DFT results

- Ba2Pd4GaSb3 [P-4m2], neutral antisite Ga on the Pd sublattice (site 2 of 3), 30-atom cell, from the pure elements: HSE06 (remark: doubtful: it includes the strain energy of another functional's geometry) formation energy E_f 0.6 eV
- BaSrMn2O5 [P4/mmm], Zn at the Mn position, 1 in 8: HSE06 (remark: not the ground state; doubtful: it includes the strain energy of another functional's geometry) substitution energy E_sub 1.7 eV
- monoclinic BaBiO3 [C2/m]: PBEsol atomic volume 16 Å3/atom; vs measured: volume 16.35 Å³/atom (diffraction)
- Ge2Sb2SeTe4 [Cm], Cd at the Sb position (next to 2 Se and 4 Te), 1 in 8: PBEsol substitution energy E_sub -0.2 eV
- ordered Hf0.5Ti0.5S2 [P21]: PBEsol Debye temperature Θ_D from the average sound velocity 349.1 K
- La2WO6(100) surface [Pmn21], 11.0 Å film: HISS+SOC calculated direct gap E_g,dir 4.939 eV
- wurtzite MgTe, Ti at the Mg position, 1 in 24: r2SCAN substitution energy E_sub 1.3 eV
- Nb2O2F3 [C2/c], Cl at the O position, 1 in 8: MACE-MPA-0 (machine-learned potential) substitution energy E_sub 3.4 eV
- rock-salt InP [Fm-3m], Ge substituting for P, 1 in 16: SG4 substitution energy E_sub 0.6 eV
- Cu3Au-type PtNi3, Al at the Ni position, 1 in 24: PBEsol substitution energy E_sub -1.9 eV
- Zr2TiVC4 [R3m]: LDA calculated energy gap 0.0 eV
- ScAuSi [P-6m2], neutral missing Sc atom (site 2 of 2), 24-atom cell: r2SCAN (remark: doubtful: the average over energy may be far from the value at the Fermi level itself, and can even change the other way) DOS within ~0.4 eV of E_F 0.353 states/eV per atom